Simulation summary

Task: estimate the AM05 result for VTiSi (space group P4/nmm, no. 129).
Answer: cell volume per atom 14 Å3/atom

Task: estimate the DFT-PBEsol result for CrTiN2 (space group P4/mmm, no. 123).
Answer: cell volume per atom 9 Å3/atom

Q: What does HISS give for MnCo4Ga3 (space group R-3m) (-3.6% biaxial strain in the (0001) plane, other dimensions held)?
A: The calculated band gap is 0.0 eV.

Task: estimate the EAM (force field) result for delta-Al3Pd2 (biaxial ε∥ = -1%, (11-20) plane).
Answer: frequency of the lowest Γ-point optical mode (negative values denote imaginary frequencies) 72.26 1/cm

Task: estimate the DFT-r2SCAN result for InAl2P2Bi (space group Cm, no. 8).
Answer: Debye temperature (elastic) 311.1 K

Q: What does DFT-r2SCAN give for ZnFe2Ti3 (space group P4/mmm, no. 123)?
A: The cell volume per atom is 14 Å3/atom.

Task: estimate the DFT-HSE06 result for Al4TiAg3 (space group P4/mmm, no. 123).
Answer: formation enthalpy -0.1 eV per atom

Task: estimate the optB86b-vdW result for Ta2NbHfC4 (space group P2/m, no. 10).
Answer: cell volume per atom 11 Å3/atom

Task: estimate the HSEsol result for ordered Mg0.5Hg0.5S (space group Pmc21, no. 26).
Answer: cell volume per atom 24 Å3/atom

Task: estimate the DFT-r2SCAN result for VTiTa3N5 (space group P3m1, no. 156).
Answer: density of electronic states g(E) within roughly 0.2 eV on either side of the Fermi level 0.281 states/eV per atom

Task: estimate the SOGGA11 result for Al3In3As2Sb4 (space group P3m1, no. 156).
Answer: formation enthalpy -0.1 eV per atom

Task: estimate the LDA (VWN) result for AlGa3NAs3 (space group Pm, no. 6) (biaxial ε∥ = +1%, (001) plane).
Answer: calculated band gap 0.0 eV

Q: What does DFT-r2SCAN give for SrPtZn2 (space group R-3m)?
A: The formation enthalpy is -0.6 eV per atom.

Q: What does DFT-PBEsol give for half-Heusler PtYbSb?
A: The cell volume per atom is 23 Å3/atom.

Q: What does WC give for Ge2Te5 (space group C2/m) (on the lattice of Sn2Te5)?
A: The calculated min. direct gap is 0.626 eV.

Q: What does DFT-HSE06 give for ZrSnCl6 (space group R-3, no. 148)?
A: The formation enthalpy is -1.6 eV per atom.

Task: estimate the HSE06+D3(BJ) result for PtHfS4 (space group P-3m1, no. 164).
Answer: calculated band gap 1.4 eV

Task: estimate the rev-vdW-DF2 result for CuAlTe2 (space group R3m) (+3% uniaxial strain along [1-100]).
Answer: density of electronic states g(E) within roughly 0.2 eV on either side of the Fermi level 0.109 states/eV per atom

Task: estimate the EAM (force field) result for TiCo2Pt (space group P4/mmm) (-2.25% biaxial strain in the (001) plane, other dimensions held) (remark: doubtful: it relaxed to a cell whose proportions differ from the given one's by over 8%; without LO-TO splitting).
Answer: highest Γ-point phonon frequency 330 1/cm

Task: estimate the rVV10 result for ordered In0.75Ga0.25Se (space group R3m, no. 160) (+1.6% strain applied along the [11-20] axis).
Answer: frequency of the lowest Γ-point optical mode (negative values denote imaginary frequencies) 17.88 1/cm

Q: What does DFT-r2SCAN give for Na2Mg2AsBi (space group P4mm, no. 99)?
A: The cell volume per atom is 26 Å3/atom.

In experiments on CdS (F-43m), the band gap is 2.42 eV (sphalerite, 298 K).
Q: What does GW (G₀W₀@PBE) give for zinc-blende CdS (space group F-43m)?
A: The calculated band gap is 1.9 eV.

Task: estimate the MACE-MPA-0 (machine-learned potential) result for Hg5Cd2Te7 (space group R3m, no. 160).
Answer: formation enthalpy -0.3 eV per atom

As measured, HfSiO4 (I41/amd) has a Young's modulus of 297 GPa (powder, nanoindentation).
Task: estimate the DFT-r2SCAN result for HfSiO4 (space group P21/m).
Answer: arithmetic mean of the Voigt and Reuss shear moduli 72.89 GPa, aggregate Young's modulus Y (VRH) 189.1 GPa, polycrystalline Poisson's ratio ν (Hill average) 0.297, polycrystalline longitudinal sound velocity 5.971 km/s and transverse elastic wave velocity in the polycrystal 3.207 km/s

Task: estimate the HISS result for HgPtW (space group P4/nmm, no. 129).
Answer: cell volume per atom 17 Å3/atom

Q: What does DFT-HSE06 give for AgPdRhZr (space group Pmmm, no. 47)?
A: The density of electronic states g(E) within roughly 0.2 eV on either side of the Fermi level is 0.160 states/eV per atom, the Fermi-surface average of vF is 4.858 10⁵ m/s, the arithmetic mean of the Voigt and Reuss shear moduli is 79.03 GPa, the aggregate Young's modulus Y (VRH) is 206.0 GPa, the polycrystalline Poisson's ratio ν (Hill average) is 0.303 and the polycrystalline longitudinal sound velocity is 5.170 km/s.

Task: estimate the PET-MAD-S 1.6 (machine-learned potential) result for W3V2N5 (space group P-6m2, no. 187) (remark: without LO-TO splitting).
Answer: highest Γ-point phonon frequency 559 1/cm

Task: estimate the DFT-r2SCAN result for Hg7SeTe6 (space group R3m, no. 160) (remark: without LO-TO splitting).
Answer: highest Γ-point phonon frequency 158 1/cm

Q: What does DFT-PBEsol give for TiWSi4 (space group P4/nmm, no. 129)?
A: The cell volume per atom is 14 Å3/atom.

Task: estimate the DFT-r2SCAN result for TiAg3F7 (space group R3m, no. 160).
Answer: cell volume per atom 13 Å3/atom

Q: What does DFT-HSE06 give for LiN3 (space group C2/m)?
A: The calculated band gap is 5.0 eV.

As measured, unstrained ZrS2 (phase not stated) has a band gap of 1.68 eV (single crystal, 298 K, indirect, E perpendicular to c, optical transmission).
Task: estimate the DFT-HSE06 result for ZrS2 (space group R-3m) (on the lattice of ZrSe2).
Answer: calculated band gap 2.0 eV